First-principles data

formula & space group & theory & atomic volume [Å^3/atom] & experiment \\
\hline
In$_3$AgSe$_5$ & #1 & r2SCAN+rVV10 & 28 & - \\
WMo2Te4Se2 & P3m1 & r2SCAN+rVV10 & 25 & - \\
zinc-blende InSb & F-43m & r2SCAN+rVV10 & 35 & volume = 34.12 Å³/atom (diffraction) \\
Tl$_2$C$_2$O$_4$ & #14 & r2SCAN meta-GGA & 16 & volume = 15.88 Å³/atom (296 K, diffraction) \\
MgSrBaAs$_2$ & #36 & r2SCAN+rVV10 & 30 & - \\
AgSbSeS & R3m & r2SCAN+rVV10 & 26 & - \\
NaFeSe$_2$O$_8$ & #12 & r2SCAN+U & 13 & volume = 13.34 Å³/atom (diffraction) \\